Computed values

Q: What does r2SCANh give for BiRhI6 [C2, No. 5] (uniaxial strain ε = -2.25% along [100])?
A: The calculated minimum direct band gap is 2.030 eV.

Q: What does LDA give for rhombohedral Sb [R-3m] (+1.12% shear strain between [1-100] and [0001])?
A: The density of states N(E) averaged over approximately EF ± 0.2 eV is 0.067 states/eV per atom, the elastic strain energy is 0.450 meV/atom and the shear stress is 0.424 GPa.

Q: What does HISS give for MgCu2SnTe4 [I-4, No. 82]?
A: The calculated energy band gap is 0.96 eV.

Task: estimate the LDA result for ordered Mg0.6Hg0.4Te [R3m, No. 160].
Answer: ΔHf -0.54 eV/atom

Q: What does r2SCAN give for Zr6AlN [R-3, No. 148]?
A: The phonon-limited in-plane resistivity ρab at 300 K is 99.46 μΩ-cm, the c-axis electron-phonon resistivity at 300 K is 63.96 μΩ-cm, the electron-phonon coupling constant λ is 0.534 and the electron MFP at 300 K is 2.196 nm.

Task: estimate the PBEsol result for ordered Cs0.5Rb0.5LiSe [P4mm, No. 99] (remark: without LO-TO splitting).
Answer: highest phonon wavenumber at q = 0 (without LO–TO splitting) 353 1/cm

Q: What does GFN1-xTB (tight binding) give for cubic AlAs (-0.75% (110) biaxial strain)?
A: The average volume per atom is 21.5 Å³ per atom.
Measurements on unstrained AlAs (F-43m) find a volume of 22.67 Å³/atom (diffraction).

Task: estimate the MACE-MPA-0 (machine-learned potential) result for SrSc2HfO6 [R-3, No. 148].
Answer: bulk modulus B0 91 GPa

Task: estimate the PBEsol result for Ga6Sb3SeS2 [C2/m, No. 12].
Answer: mean separation ⟨d⟩ between selenium and its 6 closest neighbors 2.726 angstrom and mean separation ⟨d⟩ between sulfur and its 6 closest neighbors 2.649 angstrom

Task: estimate the MVS result for Mg2SiO4 [I-42d, No. 122].
Answer: calculated minimum direct band gap 5.673 eV
In experiments on Mg2SiO4 (forsterite, olivine, Pnma), the band gap is 8.8 eV (approximate).

Q: What does PET-OMat-S (machine-learned potential) give for LaPdSi [I41md, No. 109]?
A: The wavenumber of the lowest-lying optical phonon at the Brillouin zone centre (negative if imaginary) is 67.50 1/cm.

Q: What does PBEsol give for ordered Cd0.125Mg0.875O [P3m1, No. 156] (remark: without LO-TO splitting)?
A: The highest phonon wavenumber at q = 0 (without LO–TO splitting) is 563 1/cm.

Q: What does HISS give for La2AuGe [Amm2, No. 38]?
A: The wavenumber of the lowest-lying optical phonon at the Brillouin zone centre (negative if imaginary) is 74.45 1/cm.

Q: What does GFN1-xTB (tight binding) give for ordered Si0.1Ge0.9 [I-4m2, No. 119] (remark: without LO-TO splitting)?
A: The highest phonon wavenumber at q = 0 (without LO–TO splitting) is 313 1/cm.

Q: What does PBEsol give for Co4ZrTaSi4 [Cmmm]?
A: The average volume per atom is 12.8 Å³ per atom.

Task: estimate the PET-OMat-S (machine-learned potential) result for CuIrGeS4 [Imma].
Answer: wavenumber of the lowest-lying optical phonon at the Brillouin zone centre (negative if imaginary) 83.53 1/cm, directionally averaged lattice thermal conductivity κL at 300 K 8.188 W/m-K and average κL at 300 K (isotopically pure) 8.262 W/m-K

Q: What does HSE06 give for Zn2WO4 [C2/c]?
A: The average volume per atom is 13.6 Å³ per atom.

Task: estimate the r2SCAN+D3(BJ) result for CN6O [Pnma, No. 62] (P = 2 GPa).
Answer: wavenumber of the lowest-lying optical phonon at the Brillouin zone centre (negative if imaginary) 36.59 1/cm

Task: estimate the HSE06 result for Ta2W3Ru4 [P-3m1, No. 164] (at the lattice parameters of Ta2W3Mo4).
Answer: calculated energy band gap 0.00 eV

Q: What does B3LYP give for TiRuTe [F-43m, No. 216] (at the lattice parameters of TiFeTe)?
A: The calculated minimum direct band gap is 2.954 eV.

Task: estimate the PBEsol result for AuZn [P-6m2, No. 187] (at the lattice parameters of AuAl) (remark: without LO-TO splitting).
Answer: highest phonon wavenumber at q = 0 (without LO–TO splitting) 155 1/cm

Q: What does PBEsol give for BaAuAl2Ge [I4mm, No. 107]?
A: The density of states N(E) averaged over approximately EF ± 0.2 eV is 0.304 states/eV per atom, the VRH shear modulus G is 40.43 GPa, the modulus of elasticity (Hill average) is 102.0 GPa, the elastic tensor component C11 is 110.6 GPa, the elastic tensor component C12 is 51.92 GPa and the elastic tensor component C13 is 51.57 GPa.

Task: estimate the HSE06 result for Rh5Sn [Cmmm, No. 65] (remark: without LO-TO splitting).
Answer: highest phonon wavenumber at q = 0 (without LO–TO splitting) 232 1/cm

Task: estimate the PET-OMat-S (machine-learned potential) result for ordered Zr0.5Hf0.5Ga3 [P4/mmm, No. 123] (remark: without LO-TO splitting).
Answer: highest phonon wavenumber at q = 0 (without LO–TO splitting) 207 1/cm